Compound  Space group  System  Theory  Remark  Result  expt.
NbTaGa2O8  #122  -  DFT-r2SCAN  -  electron effective mass 0.60 m_0  -
PdSe2  #205  neutral selenium antisite on the palladium site (Se(Pd)), Pd-rich case, periodic cell with 24 atoms  PET-MAD-S 1.6 (machine-learned potential)  -  formation energy E_f 2.80 eV  -
α-Sn  -  -  GFN1-xTB (tight binding)  -  G_Hill 16.85 GPa; isotropic Young's modulus in the Voigt–Reuss–Hill (VRH) scheme 46.13 GPa; single-crystal elastic constant C11 74.50 GPa; single-crystal elastic constant C12 50.95 GPa; single-crystal elastic constant C44 21.41 GPa; Hill-averaged Poisson ratio 0.369  C11 = 69 GPa (semiconducting form), C12 = 29.3 GPa (gray tin), C44 = 36.2 GPa (gray tin); Sn (I41/amd): shear modulus = 18 GPa, Young's modulus = 55 GPa (polycrystal, rolled), Poisson's ratio = 0.34 (298 K)
GeSi3O8  #5  neutral oxygen vacancy (V(O)) (site 4 of 4), periodic cell with 24 atoms  HSE06@PBE  -  calculated maximum gap around the Fermi energy 6.146 eV; calculated gap between the highest occupied and lowest unoccupied levels 6.146 eV  -
GeSi2C2Sn  #8  antimony-for-silicon substitution (Sb(Si)), 1/10 substitution  DFT-PBEsol  -  lattice constant a 5.915 Å; lattice parameter b 11.61 Å; c-axis length 3.138 Å; mean distance between the dopant and its 3 nearest neighbours 2.116 Å; volumetric strain based on volume per atom 3.622 %  -
BCT-ZnO(100) surface  -  5.5 Å thick layer  DFT-PBEsol  -  E_surf 0.62 J m⁻²  -
ZnMgGe4O10  #38  neutral germanium vacancy (V(Ge)) (site 2 of 2), periodic cell with 48 atoms  DFT-r2SCAN  -  cell spin magnetic moment 2 μ_B; highest spin magnetic moment among all atomic sites 0.881 μ_B  -
Ir2MoZrSi2(010) surface  #26  14.5 Å thick layer  r2SCAN+rVV10  -  WF 3.95 eV  -
Pb6S5Se(100) surface  #12  6.4 Å thick layer  DFT-PBE  -  E_vac − E_CBM 4.28 eV  -
SnPbMg2Li4  #166  neutral lithium antisite on the tin site (Li(Sn)), periodic cell with 32 atoms  MS2  -  density of electronic states g(E) within roughly 0.4 eV on either side of the Fermi level 0.268 states/eV per atom  -
VTiO4  #65  neutral titanium vacancy (Vac(Ti)), periodic cell with 24 atoms  DFT-PBEsol  -  cell spin magnetic moment 0.000 μ_B; highest spin magnetic moment among all atomic sites 0.000 μ_B  -
periclase (MgO)  -  nitrogen-for-oxygen substitution (N(O)), 1/16 substitution  SevenNet-0 (machine-learned potential)  -  energy of substitution 5.18 eV  -
MgHgSe2  #186  antimony-for-selenium substitution (Sb(Se)) (next to 1 Hg and 3 Mg), 1/16 substitution  DFT-PBEsol  -  energy of substitution 2.70 eV  -
MnP-type NiSi  -  -  RPBE+SOC  -  density of electronic states g(E) within roughly 0.4 eV on either side of the Fermi level 0.267 states/eV per atom  -
Al4In3P3As4  #160  germanium-for-phosphorus substitution (Ge(P)) (site 3 of 3), 1/12 substitution  DFT-PBEsol  doubtful  calculated maximum gap around the Fermi energy 0.741 eV  -
TaScO4(110) surface  #109  9.5 Å thick layer  DFT-PBEsol  -  average distance from each atom to its closest neighbor 1.922 Å; slab thickness between the outermost nuclei 9.131 Å; closest atom–atom distance 1.840 Å  -